1. CuInSe$_2$ (P$\bar{4}$m2): PET-MAD-S 1.6 (machine-learned potential) volume per atom 25 A^3/atom [experiment: CuInSe2 (I-42d): volume 24.29 Å³/atom (diffraction)]
2. TaVGe$_2$ (R$\bar{3}$m): PBE (remark: not the ground state) volume per atom 17 A^3/atom
3. LaAlSi (I4$_1$md): rev-vdW-DF2 volume per atom 23 A^3/atom
4. Na$_4$TeO$_5$ (P$\bar{1}$), at 12 gigapascals: PET-OMat-S+D3(BJ) (machine-learned potential) volume per atom 11 A^3/atom [experiment: Na4TeO5 (P-1) at ambient pressure: volume 11.88 Å³/atom (diffraction)]